GeSi$_{2}$ (space group Imm2) (+1.6% biaxial strain in the (001) plane, other dimensions held) was studied in r2SCAN (remark: without LO-TO splitting), where its maximum zone-center phonon frequency (no LO-TO splitting) equals 469 cm-1.
Within Tersoff (force field), zinc oxide (+0.8% uniaxial strain along [1-100]) (remark: without LO-TO splitting) is found to have a maximum zone-center phonon frequency (no LO-TO splitting) of 673 cm-1. In experiments on ZnO (P63mc), the highest zone-centre phonon is 552 cm⁻¹ (the silent B1 mode, at 10 K, by inelastic neutron scattering, on a single crystal).
ordered GaSe$_{0.5}$S$_{0.5}$ (space group P$\bar{6}$m2) was studied in PET-OMAD-S+D3(BJ) (machine-learned potential) (remark: without LO-TO splitting), where its maximum zone-center phonon frequency (no LO-TO splitting) equals 348 cm-1. Experimentally, GaSe0.5S0.5 (alloy, layered hexagonal, P63/mmc) has a highest zone-centre phonon of 340 cm⁻¹ (Raman spectroscopy).
Within PBEsol, gallium arsenide (remark: without LO-TO splitting) is found to have a maximum zone-center phonon frequency (no LO-TO splitting) of 268 cm-1. Experiment gives GaAs (F-43m) a highest zone-centre phonon of 268.2 cm⁻¹ (far-infrared ellipsometry).
ordered Ni$_{2}$Ge$_{0.5}$Sn$_{0.5}$ (space group P$\bar{6}$m2) was studied in SevenNet-l3i5 (machine-learned potential) (remark: without LO-TO splitting), where its maximum zone-center phonon frequency (no LO-TO splitting) equals 271 cm-1.
Mo$_{2}$S$_{8}$VW (space group Imm2) was studied in GFN1-xTB (tight binding) (remark: doubtful: it relaxed to a cell whose proportions differ from the given one's by over 8%; without LO-TO splitting), where its maximum zone-center phonon frequency (no LO-TO splitting) equals 412 cm-1.
Within MACE-MPA-0 (machine-learned potential), BiSb$_{6}$ (space group C2/m) (remark: without LO-TO splitting) is found to have a maximum zone-center phonon frequency (no LO-TO splitting) of 124 cm-1.
Within AM05, Cu$_{3}$GaN (space group Pm$\bar{3}$m) (remark: without LO-TO splitting) is found to have a maximum zone-center phonon frequency (no LO-TO splitting) of 531 cm-1.